Crystal; Symmetry; Case; Theory; Remark; Result; experiment
Cs3SbBr6; Fm-3m; -; LDA (VWN); -; calculated band gap 2.73 eV; -
ZrVSb; I4/mmm; -; r²SCAN; -; energy of formation -0.54 eV/atom; -
Ag3O2; R-3m; -; MACE-MPA-0 (machine-learned potential); -; volume 17.7 Å³/atom; -
ZnAg2SiTe4; I-4; lattice parameters set to Na2ZnSiTe4 values; r²SCAN; -; mean electron mass 0.11 m_e; -
In4ZnPd; P4/mmm; -; r²SCAN; -; energy of formation -0.26 eV/atom; -
hcp Ni; P6_3/mmc; +3% strain applied along the [0001] axis; PBEsol+DMFT; -; "largest lasting moment of a d shell in the paramagnet 0.337 μB; largest instantaneous moment of a d shell 1.042 μB; mass enhancement of the quasiparticles 2.334"; -
TaPt6Pb; Cmmm; Cmmm order; r²SCAN; -; "density of states within about 0.4 eV of the Fermi level 0.560 states/eV per atom; energy relative to the P4/mmm order 58.35 meV/atom"; -
Ti2SrBaO6; P4mm; under biaxial strain of +1.6% in the (001) plane; rev-vdW-DF2; -; calculated smallest direct gap 2.065 eV; Ti2SrBaO6 (alloy, Pm-3m): smallest direct gap 3.96 eV (film, optical transmittance)
Ni3Pd2Mn2; C2/m; -; PET-OMat-S (machine-learned potential); -; energy of formation -0.06 eV/atom; -
Bi2CuFeO6; R3; -; HSE; "not the ground state; doubtful"; largest spin moment on one atom 3.848 μB; -
NiIrSr; Imma; -; PBEsol+SOC; -; calculated band gap 0.00 eV; -
CdNiF6; R-3; -; PET-OMat-S (machine-learned potential); -; "elastic constant C44 29.71 GPa; Poisson's ratio (Hill average) 0.263; longitudinal speed of sound in a polycrystal 3.285 km/s; transverse speed of sound in a polycrystal 1.862 km/s; elastic Debye temperature 260.7 K"; -